DFT results

SnGeHfZrO6 (space group R3m, No. 160) by HSE06@PBE → calculated smallest direct gap 4.387 eV
Ge5C3 (space group P-43m) by DFT (PBE) → lowest optical phonon at the zone centre (negative if imaginary) 136.1 cm⁻¹
hexagonal close-packed Pd by DFT (PBEsol) → volume 14.7 Å³/atom; vs lab value: Pd (Fm-3m): volume = 14.71 Å³/atom (diffraction)
MgAl2ZrO6 (space group Imm2, No. 44) by DFT (PBEsol) → hole mass (harmonic mean over directions) 1.253 m_e